First-principles data

According to LAK, a neutral Sb-on-Al antisite in AlSb (F-43m) (32-atom cell) (remark: doubtful) has a theoretical widest gap near the Fermi level of 0.607 eV. As measured, undoped AlSb (F-43m) has a band gap of 1.6 eV (300 K). According to GGA-PBEsol, a neutral arsenic-site vacancy in CrZn3As2Cl2 (Cmm2, no. 35) (periodic cell with 32 atoms) has a mean outward shift of the defect site's first shell of neighbours of -0.129 Å and a largest shift of a host atom of 0.752 Å. According to r2SCAN+D3(BJ), a sheet of GaTe (R3m) (2 layers) (remark: doubtful: it includes the strain energy of another functional's geometry) has a cleavage energy of 0.24 J/m². At the SevenNet-0 (machine-learned potential) level, CoMnAs2 (cobalt manganese arsenide) (Pmn21, no. 31) shows a lowest optical phonon at the zone centre (negative if imaginary) of 101.4 cm⁻¹. At the GGA-PBEsol level, a (100)-oriented surface of Ga4AlAs5 (gallium aluminum arsenide) (I-4, no. 82) (18.0-Å-thick slab) shows a mean distance to the nearest neighbour of 2.476 Å, a distance between the film's outermost nuclei of 16.90 Å and a shortest distance between two atoms of 2.436 Å. According to GGA-PBEsol, the (10-10) surface of wurtzite ZnS (P63mc) (6.6 Å film) has an ionization potential of 5.97 eV. When ZnS (phase not stated) is measured, the ionisation energy is 7.5 eV. At the GGA-PBE level, the (001) cubic TiS2 surface (Fd-3m, no. 227) (4.8-Å-thick slab) shows an ionization potential of 6.03 eV. At the GGA-PBE level, a two-dimensional crystal of In2SeS (R3m, no. 160) (3-layer stack) (remark: doubtful) shows an ionization potential of 5.95 eV. According to TPSS, a (001)-oriented surface of HfSnO4 (hafnium tin oxide) (P21/m, no. 11) (13.6-Å-thick slab) has an ionization potential of 6.62 eV. At the r²SCAN level, the (10-10) surface of AuCu3Sn4 (P-3m1) (10.8 Å film) shows a surface energy of 0.80 J/m². According to GGA-PBEsol, TaMoC2 (P-6m2) has an elastic Debye temperature of 609.3 K. According to GGA-PBE, a (110)-cut slab of Ga-Bi compound GaBi (thickness ≈ 9 Å, Sb substituted for the outermost Bi) has an electron affinity of 3.87 eV. According to r²SCAN, a neutral oxygen interstitial defect in frohbergite (FeTe2) (Te-rich limit, 24-atom supercell) has a formation energy of 0.15 eV. According to r²SCAN, rock-salt SrS (Fm-3m) has a theoretical band gap of 2.75 eV. As measured, it has a band gap of 4.3 eV (face-centred cubic). At the LDA level, the (100) surface of Cu2As (P4/nmm) (9.6 Å film) shows a work function of 5.08 eV. At the AM05 level, an antimony atom occupying a tin lattice site in GeSi2C2Sn (I-4m2, no. 119) (sublattice concentration 1/5) (remark: doubtful: it includes the strain energy of another functional's geometry) shows a substitution energy of 1.08 eV. According to r²SCAN, hcp Ag (P63/mmc, no. 194) has a volume of 17.4 Å³ per atom. In the lab, it shows a volume of 17.81 Å³/atom (diffraction). According to GGA-PBEsol, a neutral zinc-site vacancy in ZnCdTe2 (zinc cadmium telluride) (I-42d, no. 122) (periodic cell with 32 atoms) has a theoretical widest gap near the Fermi level of 0.940 eV and a theoretical gap between filled and empty levels of 0.000 eV. At the GGA-PBEsol level, a (001)-oriented surface of Co-Cu compound Co2Cu3 (Immm, no. 71) (12.6-Å-thick slab) shows a surface energy of 3.26 J/m². At the AM05 level, a neutral aluminum-site vacancy in Ga3AlO6 (gallium aluminum oxide) (R3, no. 146) (periodic cell with 40 atoms) shows a net spin moment of the cell of 3 μB and a largest spin moment on one atom of 0.326 μB. According to PBE0@PBE, rhombohedral GeSe (R3m) has a theoretical widest gap near the Fermi level of 0.595 eV and a theoretical gap between filled and empty levels of 0.595 eV. When GeSe (orthorhombic) is measured, the band gap is 1.2 eV (approximate value). At the GGA-PBEsol level, Hg substituting for Ga in Li2Ga (Cmcm) (1 in 12) shows a density of states within about 0.4 eV of the Fermi level of 0.263 states/eV per atom. At the GGA-PBE level, SnSi2O6 (C2/c, no. 15) shows a formation energy of -2.36 eV per atom. According to GGA-PBEsol, a neutral niobium-site vacancy in A15 Nb3Ge (periodic cell with 32 atoms) has a density of states within about 0.4 eV of the Fermi level of 0.982 states/eV per atom.